- HgSnS$_2$ in C2: DFT (PBEsol) V/N 23.7 Å³/atom
- SnNiCu$_2$ in P4/mmm: DFT (r2SCAN) V/N 13.4 Å³/atom; vs experiment: SnNiCu2 (Fm-3m): volume 13.26 Å³/atom (diffraction)
- Ga$_3$NAs$_2$ in P3m1, +2.4% (10$\bar{1}$0) biaxial strain: DFT (LDA) V/N 18.9 Å³/atom
- Nb2CuCS2 in P3m1, -0.5% biaxial strain in the (11-20) plane: PET-OMat-S (machine-learned potential) V/N 14.8 Å³/atom